Calculated properties

| crystal | space group | system | experimental value | functional | remark | result |
|---|---|---|---|---|---|---|
| MgYAu2 | P63/mmc | (10-10) slab, 12.0-Å-thick slab | - | r2SCAN meta-GGA | - | work function 3.61 eV |
| Hf2TiTe6 | R-3 | neutral Hf-on-Ti antisite, 36-atom cell | - | r2SCAN+D3(BJ) | - | D(E) averaged from about 0.4 eV below to about 0.4 eV above EF 0.311 states/eV per atom |
| Cd2MgZn5Te8 | Cm | - | - | PET-OMat-S (machine-learned potential) | - | formation energy from the elements -0.51 eV per atom |
| Ti3IrO | Cmcm | - | - | HSE12s | - | theoretical energy band gap 0.00 eV |
| MgNi2O4 | C2/m | - | - | r2SCAN+rVV10 | doubtful: the average over energy may be far from the value at the Fermi level itself, and can even change the other way | D(E) averaged from about 0.4 eV below to about 0.4 eV above EF 0.208 states/eV per atom |
| TaMn3Cr2 | Cmmm | - | - | r2SCAN meta-GGA | doubtful | theoretical energy band gap 0.00 eV |
| SrScPt2Ga2 | P-3m1 | (11-20) slab, 8.8-Å-thick slab | - | HSE06 hybrid DFT | - | theoretical energy band gap 0.00 eV |
| CsAuSe2S | C2/c | (001) slab, 14.1-Å-thick slab | - | HSE06 hybrid DFT | - | E_surf 0.06 J/m² |
| CoAg2Cu | P3m1 | Cd_{Cu} center (next to 3 Ag, 3 Co and 6 Cu), 8.33% Cd doping | - | PBEsol+DMFT | doubtful: the cells may differ in a second way, such as a distortion that only some of them made, so their differences needn't come from the stated change | largest persistent d-electron local moment in the paramagnet 1.563 μ_B |
| InGa4P5 | R3m | (11-20) slab, 5.9-Å-thick slab | - | DFT (PBEsol) | - | VBM depth below vacuum 5.37 eV |
| PdAg8 | I4/mmm | - | - | HSE06 hybrid DFT | doubtful: it includes the strain energy of another functional's geometry | formation energy from the elements -0.05 eV per atom |
| Pb3O4 | Pbam | Mg_{Pb} center (site 1 of 2), 1 of 12 replaced | undoped Pb3O4 (red lead, P42/mbc): band gap 2.14 eV | LAK | - | theoretical largest energy gap near the Fermi level 1.078 eV; theoretical E_LUMO − E_HOMO 0.000 eV |
| ZnPb3Si2 | Pn-3m | - | - | WC | doubtful | D(E) averaged from about 0.4 eV below to about 0.4 eV above EF 0.508 states/eV per atom |
| MgCdSSe | Pmn21 | (100) surface, 8.3 Å film | - | BLYP | - | VBM depth below vacuum 5.87 eV |
| Ru3Sn7 | Im-3m | Zn_{Sn} center (7-fold site), 1 of 28 replaced | - | r2SCAN+D3(BJ)-ATM | doubtful | substitution energy 1.04 eV |
| Co2FeAl | I4/mmm | - | Co2FeAl (L2_1 Heusler, partly disordered, Fm-3m): saturation moment per atom 1.323 μB (SQUID magnetometry) | HSE06 hybrid DFT | - | net spin moment 1.26 Bohr magnetons per atom |